Calculated properties

r²SCAN+SOC run on ordered Hf0.2Zr0.6Ti0.2N in No. 160 finished: D(E) averaged from about 0.4 eV below to about 0.4 eV above EF = 0.314 states/eV per atom
GGA-PBE run on HfGeO4 in No. 7 finished: orientationally averaged electronic relative permittivity εr,∞ = 4.723, polarization-averaged long-wavelength refractive index = 2.173
PBE+D4 run on α-GaN (remark: doubtful: it includes the strain energy of another functional's geometry) finished: formation energy = -0.60 eV per atom [experiment: formation enthalpy -100 kJ/mol, or -0.54 eV/atom]
DFT-LDA run on ordered NiGe0.5Si0.5 (100) surface in No. 31, 10.1 Å film finished: work function = 4.75 eV
DFT-LDA run on CoNi4Al2Si3 in No. 38, substitutional silver on the nickel site (next to 2 Al, 6 Ni and 6 Si), 12.5% Ag finished: D(E) averaged from about 0.4 eV below to about 0.4 eV above EF = 0.381 states/eV per atom
r²SCAN run on SbTaSe4 in No. 8 (remark: doubtful: it includes the strain energy of another functional's geometry) finished: formation energy = -0.43 eV per atom
r²SCAN run on GaAl2 in Immm, (001) surface, 13.0 Å film (remark: doubtful: it includes the strain energy of another functional's geometry) finished: surface energy γ = 1.02 J m⁻²
r²SCAN run on bcc Fe, neutral hydrogen in an interstitial position, 32-atom cell finished: maximum host-atom displacement = 0.071 Å
r²SCAN run on ordered Hf0.2Ti0.8N in No. 166, neutral nitrogen-site vacancy (site 2 of 3), 40-atom cell, from the pure elements finished: E_f = 3.12 eV
GGA-PBE run on ZrTaSi4 (110) surface in No. 22, 6.4 Å film finished: D(E) averaged from about 0.2 eV below to about 0.2 eV above EF = 0.571 states/eV per atom
HSE06@PBE run on InSbSTe2 in No. 160, two-dimensional (2D) nanosheet, 1 layer (remark: doubtful) finished: ionisation energy = 5.93 eV
PW91 run on Ti3Nb3Al2C4 in No. 156, substitutional mercury on the aluminum site (next to 6 Al and 6 Nb), 25% Hg finished: D(E) averaged from about 0.4 eV below to about 0.4 eV above EF = 0.367 states/eV per atom
GGA-PBEsol run on In3Al5N8 in Pm, Ti substituting for In (site 1 of 3), 1 in 6 finished: calculated largest Eg near the Fermi energy = 1.645 eV, calculated ε(lowest unoccupied) − ε(highest occupied) = 0.000 eV
GGA-PBE run on MnP-type PdSi (001) surface in No. 62, 9.3 Å film finished: work function = 4.72 eV
r²SCAN run on ordered Hg0.25Cd0.5Zn0.25O (11-20) surface in No. 156, 8.7 Å film (remark: doubtful: it includes the strain energy of another functional's geometry) finished: surface energy γ = 0.61 J m⁻²
GGA-PBEsol run on Ti3Pb (0001) surface in No. 194, 4.7 Å film finished: work function = 4.23 eV
DFT-LDA run on ordered Cd0.4Zn0.6S0.8Se0.2 (11-20) surface in No. 160, 8.0 Å film finished: E_vac − E_CBM = 4.27 eV
revPBE run on Mg3Sc (111) surface in No. 221, 10.3 Å film finished: work function = 3.59 eV
GGA-PBEsol run on HfSnS2Se2 in No. 8, two-dimensional (2D) nanosheet, 1 layer finished: D(E) averaged from about 0.2 eV below to about 0.2 eV above EF = 0.179 states/eV per atom
GGA-PBEsol run on PbSi3C4 in P-43m finished: length of lattice vector a = 4.573 Å, density ρ = 5.896 g cm⁻³, mean distance to the closest neighbouring atom = 1.956 Å, average distance d_avg from Pb to the 4 nearest atoms = 2.169 Å
r²SCAN run on Li3FeN2 in C2/c, Ag substituting for Li (next to 2 Fe, 4 Li and 4 N), 1 in 12 (remark: doubtful: it includes the strain energy of another functional's geometry) finished: substitution energy = 3.07 eV
GGA-PBE run on ZrN in No. 71, under +3% of biaxial strain in the (110) plane finished: D(E) averaged from about 0.4 eV below to about 0.4 eV above EF = 0.333 states/eV per atom
r²SCAN+rVV10 run on GeO2 in I4/mmm (remark: doubtful: it includes the strain energy of another functional's geometry) finished: formation energy = -1.68 eV per atom [experiment: GeO2 (amorphous): formation enthalpy -128.4 kcal/mol (298 K)]
GGA-PBE run on Y2AsPO8 in No. 119 finished: calculated band-gap energy = 4.05 eV